Computed values

Calculations on a (11-20)-oriented BaGaGeH surface in P3m1 (4.3 Å film) with HISS+SOC yield a calculated smallest direct gap of 1.247 eV.

Calculations on a (10-10)-oriented IrF3 surface in R-3c (7.1 Å film) with r²SCAN+rVV10 yield a calculated smallest direct gap of 0.393 eV.

Calculations on a (11-20)-oriented CsLaTe2 surface in R-3m (14.1 Å film) with HSEsol yield a calculated smallest direct gap of 2.152 eV.

With LDA, we obtain for the (11-20) surface of Al2NP in R3m (8.7 Å film) a calculated smallest direct gap of 0.886 eV.

With HSE06, we obtain for the (010) surface of Rb5H3Cl2 in C2/m (6.5 Å film) (remark: doubtful: the cells may differ in a second way, such as a distortion that only some of them made, so their differences needn't come from the stated change) a calculated smallest direct gap of 3.414 eV.

Calculations on a (110)-oriented ZnO2 surface in Pa-3 (8.6 Å film) with HSE06 yield a calculated smallest direct gap of 3.287 eV.

Calculations on a (010)-oriented NiPS surface in P2_1/c (10.9 Å film) with HISS (remark: doubtful) yield a calculated smallest direct gap of 0.394 eV.

With r2SCAN, we obtain for the (11-20) surface of Cd5S4Se in R-3m (7.7 Å film) a calculated smallest direct gap of 0.631 eV.

With rev-vdW-DF2, we obtain for a thin film exposing the (11-20) face of SrAlSiH (about 8 Å thick, with Br for the outermost H) a calculated smallest direct gap of 0.992 eV.

Calculations on IrAlF6 in R-3 with HISS yield a calculated smallest direct gap of 5.775 eV.

Calculations on the (11-20) surface of Li2ZrF6 in P-31m (10.0 Å film) with HSE06 yield a calculated smallest direct gap of 8.077 eV.

With GW (G₀W₀@PBEsol), we obtain for a (100)-oriented RbCaF3 surface in P4/mbm (12.5 Å film) (remark: doubtful) a calculated smallest direct gap of 9.713 eV. When bulk RbCaF3 (Pm-3m) is measured, the band gap is 10.9 eV.

Calculations on a (100)-oriented Sr2HfS4 surface in Pbam (7.3 Å film) with HSE12s+SOC yield a calculated smallest direct gap of 2.138 eV.

Calculations on ZnInAsTe in R3m with r2SCAN yield a calculated smallest direct gap of 0.615 eV.

Calculations on a (100)-oriented Ag2CdSiTe4 surface in I-42m (15.7 Å film) with PBEsol yield a calculated smallest direct gap of 0.856 eV.

Calculations on a (110)-oriented Zn2SnO4 surface in Cmmm (9.6 Å film) with HSE06 yield a calculated smallest direct gap of 3.203 eV.

With HSE06, we obtain for monoclinic Cu2SiS3 in Cc a calculated smallest direct gap of 2.479 eV. In the lab, Cu2SiS3 (Cc) shows a band gap of 2.56 eV (powder).

Calculations on LaTeO4F in C2/m with HISS yield a calculated smallest direct gap of 6.173 eV.

Calculations on a (100)-oriented Ag3PTe4 surface in Pmn2_1 (8.7 Å film) with HSE06 yield a calculated smallest direct gap of 1.915 eV.

Calculations on a (100)-oriented Ba2MgS2I2 surface in I4/mmm (12.4 Å film) with HISS yield a calculated smallest direct gap of 3.676 eV.

With HSE06, we obtain for BaCuO4 in P-1 a calculated smallest direct gap of 2.212 eV.

Calculations on a (001)-oriented YS2 surface in P2_1/c (15.4 Å film) with optB86b-vdW yield a calculated smallest direct gap of 1.245 eV.

With HSE06, we obtain for a (001)-oriented MgSi2O5 surface in Cmcm (4.8 Å film) a calculated smallest direct gap of 4.743 eV.

With r2SCAN, we obtain for a (010)-oriented Li3Tl2Br5 surface in C2/m (8.3 Å film) a calculated smallest direct gap of 4.077 eV.

With HSE06, we obtain for the (100) surface of LiBaGaP2 in C2/m (5.4 Å film) a calculated smallest direct gap of 1.712 eV.

With HISS+SOC, we obtain for GaAlNSb in Cc a calculated smallest direct gap of 1.912 eV.

With HISS, we obtain for Ba5Bi2O2 in C2/m a calculated smallest direct gap of 1.599 eV.

With HSE06@PBE, we obtain for an atomically thin sheet of 4H-PbI2 (1 layer) a calculated smallest direct gap of 3.580 eV. As measured, PbI2 (P63mc) has an optical gap of 2.58 eV (nanostructure, 3 layers, 3 nm, 4 K, exciton photoluminescence peak wavelength).

With LDA, we obtain for a (101)-oriented Ba3Y2O6 surface in I4/mmm (12.8 Å film) a calculated smallest direct gap of 2.922 eV.

Calculations on YGe2NbO6 in Amm2 with HSE06 yield a calculated smallest direct gap of 4.310 eV.

With HSE06, we obtain for a (110)-oriented PbSnO3 surface in C2/m (12.7 Å film) a calculated smallest direct gap of 3.254 eV. Experimentally, bulk PbSnO3 (Fd-3m) has a band gap of 2.8 eV (powder, UV-vis diffuse reflectance).

Calculations on the (010) surface of In2PAs in Pmn21 (17.0 Å film) with rev-vdW-DF2 yield a calculated smallest direct gap of 0.551 eV.